Simulation summary

SrCuP [P63/mmc] by DFT-HSE06 => atomic volume 21 Å³ per atom
Cs2P2S6 [Immm, No. 71] by DFT-r2SCAN => atomic volume 32 Å³ per atom
SrSiO3 [P21/c, No. 14] by DFT-r2SCAN => atomic volume 15 Å³ per atom; vs measured: SrSiO3 (C2/c): volume = 14.92 Å³/atom (293 K, diffraction)
YNiAl2 [Cmcm, No. 63] by DFT-r2SCAN => atomic volume 18 Å³ per atom
La4IrBr5 [C2/m, No. 12] by r2SCAN+rVV10 => atomic volume 34 Å³ per atom
Y3Cu2BeAl3 [P-62m, No. 189] by DFT-r2SCAN => atomic volume 19 Å³ per atom
Ta4Ga3C3 [P-3m1, No. 164] by DFT-r2SCAN => atomic volume 14 Å³ per atom
Tl3VO4 [R3m, No. 160] by DFT-r2SCAN => atomic volume 20 Å³ per atom
Ba2Co2O5 [C2/c, No. 15] by r2SCAN+U => atomic volume 16 Å³ per atom
Rb2Tl5Mn2F11 [Amm2, No. 38] by DFT-r2SCAN => atomic volume 19 Å³ per atom
Li3TaS4 [Pmn21, No. 31] by r2SCAN+rVV10 => atomic volume 21 Å³ per atom
Na4(O2)(OH)2 [Cmce, No. 64] by r2SCAN+rVV10 => atomic volume 11 Å³ per atom
FeTa2Se6 [Cmcm, No. 63] by r2SCAN+rVV10 => atomic volume 21 Å³ per atom
CsLiCdS2 [I-4m2, No. 119] by DFT-HSE06 => atomic volume 26 Å³ per atom
LiFe6PdN2 [P4/mmm, No. 123] by DFT-r2SCAN => atomic volume 11 Å³ per atom
MgMnP2S6 [C2, No. 5] by r2SCAN+rVV10 => atomic volume 21 Å³ per atom
Sb2O3 [Pnnm, No. 58] by r2SCAN+rVV10 => atomic volume 17 Å³ per atom; vs measured: Sb2O3 (Fd-3m): volume = 17.34 Å³/atom (diffraction)
TlVF3 [P63/mmc] by r2SCAN+rVV10 => atomic volume 16 Å³ per atom
paraelectric SbSI [Pnma, No. 62] by r2SCAN+D4 => atomic volume 31 Å³ per atom; vs measured: volume = 29.73 Å³/atom (diffraction)
Cs2LiSbS4 [Fddd] by DFT-PBE => atomic volume 35 Å³ per atom
Zr4Ru7As6 [Im-3m, No. 229] by DFT-PBE => atomic volume 16 Å³ per atom
Ni3Ga4Ge3 [Im-3m, No. 229] by DFT-r2SCAN => atomic volume 15 Å³ per atom
CsGaBr3 [Fm-3m, No. 225] by r2SCAN+rVV10 => atomic volume 32 Å³ per atom
LiNiO2 [C2/m, No. 12] by r2SCAN+U => atomic volume 8 Å³ per atom
LaAuGe [P-6m2] by DFT-r2SCAN => atomic volume 24 Å³ per atom; vs measured: LaAuGe (P63mc): volume = 23.45 Å³/atom (diffraction)
Fe2CrO4 [Imma, No. 74] by r2SCAN+U => atomic volume 11 Å³ per atom
InTeI [P21/c, No. 14] by r2SCAN+rVV10 => atomic volume 39 Å³ per atom; vs measured: volume = 38.96 Å³/atom (diffraction)
NaNi2SbO6 [P312, No. 149] by r2SCAN+U => atomic volume 13 Å³ per atom
Tl3NbS4 [I-43m, No. 217] by r2SCAN+rVV10 => atomic volume 28 Å³ per atom
NiO2 [Cmce, No. 64] by r2SCAN+rVV10 => atomic volume 10 Å³ per atom
CoO [P42/mmc] by r2SCAN+U => atomic volume 12 Å³ per atom; vs measured: CoO (Fm-3m): volume = 9.68 Å³/atom (diffraction)
K2HfI6 [C2/m, No. 12] by r2SCAN+rVV10 => atomic volume 41 Å³ per atom